With DFT-r2SCAN, we obtain for BaGa2TiO6 (space group R-3m) a calculated least direct gap of 0.79 eV.
With r2SCAN+U, we obtain for FeMoO₃ (space group #62) a calculated least direct gap of 1.24 eV.
Calculations on Sr₂MnOS₃ (space group #3) with DFT-r2SCAN yield a calculated least direct gap of 2.35 eV.
With r2SCAN+rVV10, we obtain for La₂PNSe₄ (space group #4) a calculated least direct gap of 1.08 eV.
Calculations on ZnGa2Se4 (space group P21/m) with DFT-HSE06 yield a calculated least direct gap of 1.83 eV. As measured, ZnGa2Se4 (defective stannite, I-42m) has a band gap of 2.32 eV (single crystal, 298 K, optical absorption).
With DFT-HSE06, we obtain for Al2W3N6 (space group P63/mcm) a calculated least direct gap of 1.62 eV.
Calculations on Ca₂MnGeO₆ (space group #14) with DFT-HSE06 yield a calculated least direct gap of 2.74 eV.
With DFT-HSE06, we obtain for Cu₂MgIn₂S₅ (space group #8) a calculated least direct gap of 1.26 eV.
Calculations on CaGeP₂ (space group #122) with DFT-HSE06 yield a calculated least direct gap of 2.28 eV.
With r2SCAN+U, we obtain for Ni3VO5 (space group P-1) a calculated least direct gap of 0.73 eV.
Calculations on AlHTe (space group #58) with r2SCAN+rVV10 yield a calculated least direct gap of 3.14 eV.
Calculations on Al2ZrO5 (space group Pmmn) with DFT-HSE06 yield a calculated least direct gap of 5.26 eV and a calculated band gap with spin-orbit coupling of 5.26 eV.
Calculations on BaGe2Te3 (space group R-3c) with DFT-HSE06 yield a calculated least direct gap of 1.78 eV and a calculated band gap with spin-orbit coupling of 1.28 eV.
Calculations on RhNbO4 (space group P21212) with DFT-HSE06 yield a calculated least direct gap of 2.69 eV and a calculated band gap with spin-orbit coupling of 2.57 eV.
Calculations on cryolite-type Na₃CuF₆ with DFT-HSE06 yield a calculated least direct gap of 4.45 eV.
With DFT-HSE06, we obtain for alpha-Gd₂Mo₃O₁₂ a calculated least direct gap of 4.70 eV and a calculated band gap with spin-orbit coupling of 4.69 eV.
With DFT-r2SCAN, we obtain for Mg3ScAlN4 (space group P21/c) a calculated least direct gap of 2.37 eV.
With DFT-HSE06, we obtain for CaReO₃ (space group #62) a calculated least direct gap of 2.60 eV.
With DFT-HSE06, we obtain for MgReN3 (space group Cc) a calculated least direct gap of 2.91 eV.
With HSEsol, we obtain for Cs₃NaAu₂Bi₂ (space group #12) a calculated least direct gap of 1.37 eV, a calculated band gap with spin-orbit coupling of 1.25 eV, a density of 6.52 g/cm³ and an energy above competing phases of 6 meV/atom.
With DFT-HSE06, we obtain for Ba₂ThZr₄N₈ (space group #166) a calculated least direct gap of 1.01 eV.
With r2SCAN+rVV10, we obtain for In2RuMoSe6 (space group P-1) a calculated least direct gap of 0.44 eV.
With DFT-HSE06, we obtain for PO (space group #64) a calculated least direct gap of 1.90 eV.
With r2SCAN+U, we obtain for NiCr₂GeO₆ (space group #146) a calculated least direct gap of 2.95 eV.
Calculations on Cu₃Zn₂O₅ (space group #10) with DFT-r2SCAN yield a calculated least direct gap of 0.73 eV.
Calculations on cubic BaCl2 (space group Fm-3m) with DFT-r2SCAN yield a calculated least direct gap of 6.08 eV.
Calculations on Ca₂Os₂O₇ (space group #44) with DFT-HSE06 yield a calculated least direct gap of 1.67 eV. In experiments on Ca2Os2O7 (weberite, orthorhombic, Imma), the band gap is 0.24 eV (20 K, optical reflectance).
With DFT-r2SCAN, we obtain for Ag₂HfSiO₅ (space group #14) a calculated least direct gap of 1.38 eV.
With DFT-r2SCAN, we obtain for ErZrSbO₅ (space group #2) (remark: 4f levels left out) a calculated least direct gap of 3.29 eV.
With DFT-HSE06, we obtain for B2 RbF a calculated least direct gap of 8.40 eV. In experiments on RbF (NaCl structure, Fm-3m), the band gap is 10.3 eV.
With HSE06+D3, we obtain for ZnSn2Sb2 (space group C2) a calculated least direct gap of 0.54 eV and a density of 5.89 g/cm³.
Calculations on Hf₂SnO₆ (space group #14) with r2SCAN+rVV10 yield a calculated least direct gap of 2.41 eV.